First-principles data

Eu10Ru6Zn3Al (space group R3) by PBE+U -> V/N 25.2 Å3/atom
AlGa5N6 (space group P3m1, trigonal) by PET-MAD-S 1.6 (machine-learned potential) -> V/N 11.2 Å3/atom
TaSiC2 (space group P63mc) by PBE -> V/N 12.5 Å3/atom
SrMn2Sn2O7 (space group Cmcm, orthorhombic) by PBE+U -> V/N 17.7 Å3/atom
CoSe (space group P6_3/mmc, hexagonal) by LDA -> V/N 13.6 Å3/atom [observed: volume = 15.12 Å³/atom (diffraction)]
Sc2SnSiO7 (space group Cm, monoclinic) by MACE-MPA-0+D3(BJ) (machine-learned potential) -> V/N 13.0 Å3/atom
TiSi3C4 (space group R3m, rhombohedral) by PET-OMAD-S+D3(BJ) (machine-learned potential) -> V/N 10.8 Å3/atom
NbWAs2P2 (space group Cm), -1.5% uniaxial strain along [001] by PBEsol -> V/N 16.1 Å3/atom
Pb2Zn2S3Se (space group P3m1, trigonal) by PBEsol -> V/N 26.2 Å3/atom
Bi-IV, -1.5% biaxial strain in the (100) plane by PBEsol -> V/N 30.4 Å3/atom [observed: unstrained Bi (R-3m): volume = 35.07 Å³/atom (78 K, diffraction)]
sillimanite (Al2SiO5) (space group Pnma), +1.5% biaxial strain in the (100) plane by rigid-ion Morse (force field) -> V/N 10.2 Å3/atom [observed: unstrained Al2SiO5 (Pnma): volume = 10.35 Å³/atom (diffraction)]
ordered ZnTe0.25Se0.75 (space group P-43m, cubic) by r²SCAN -> V/N 24.1 Å3/atom
HfZrTiN3 (space group Imm2), -0.8% biaxial strain in the (001) plane by PBE -> V/N 11.1 Å3/atom
InBi (space group P4/nmm, tetragonal) by r²SCAN+rVV10 -> V/N 30.4 Å3/atom [observed: volume = 29.88 Å³/atom (diffraction)]
Y5GaN6 (space group P-6m2, hexagonal) by PET-OMAD-S (machine-learned potential) -> V/N 16.0 Å3/atom
NiZnNI (space group R3m, rhombohedral) by SevenNet-0 (machine-learned potential) -> V/N 15.7 Å3/atom
L12 Ni3Ge by MS2 -> V/N 10.9 Å3/atom
NaNbO3 (space group Pm-3m, cubic) by PBEsol -> V/N 12.2 Å3/atom [observed: volume = 12.24 Å³/atom (diffraction)]
Ba2TiSnO6 (space group Amm2), -2% uniaxial strain along [001] by SevenNet-l3i5+D3(BJ) (machine-learned potential) -> V/N 13.6 Å3/atom
TiO2 (space group P3_221, trigonal) by Buckingham (force field) -> V/N 21.4 Å3/atom [observed: TiO2 (P42/mnm): volume = 10.39 Å³/atom (diffraction)]
GaBAs2 (space group R3m) by LDA -> V/N 17.6 Å3/atom
MoLi7 (space group Fm-3m) by PBE (remark: doubtful: the cell isn't fully relaxed) -> V/N 17.8 Å3/atom
Cu3GeO4 (space group C2/m, monoclinic) by rev-vdW-DF2 -> V/N 12.4 Å3/atom
CdZnSc4O8 (space group F-43m) by PBEsol -> V/N 12.4 Å3/atom
TaNb4CN4 (space group P3m1, trigonal) by PBE -> V/N 11.0 Å3/atom
ordered Mg0.25Zn0.75O (space group Amm2, orthorhombic), +1% uniaxial strain along [100] by PET-OMAD-S (machine-learned potential) -> V/N 12.4 Å3/atom
In2GaAlSb4 (space group R3m, rhombohedral) by SevenNet-0+D3(BJ) (machine-learned potential) -> V/N 32.0 Å3/atom
Cu3SbS4 (space group I-43m, cubic) by r²SCAN -> V/N 17.9 Å3/atom [observed: Cu3SbS4 (I-42m): volume = 19.55 Å³/atom (diffraction)]
CsNbO3 (space group Amm2) by r²SCAN -> V/N 18.0 Å3/atom [observed: CsNbO3 (P21/c): volume = 18.67 Å³/atom (diffraction)]
SnSi6C7 (space group R3m, rhombohedral) by CHGNet 0.3.0 (machine-learned potential) -> V/N 11.2 Å3/atom
Cd2Sn2Se3S (space group I4/mmm, tetragonal), at 1 GPa by LDA -> V/N 22.5 Å3/atom
ordered Sn0.25Ge0.75Se (space group Pm, monoclinic), -2% uniaxial strain along [100] by LDA -> V/N 22.6 Å3/atom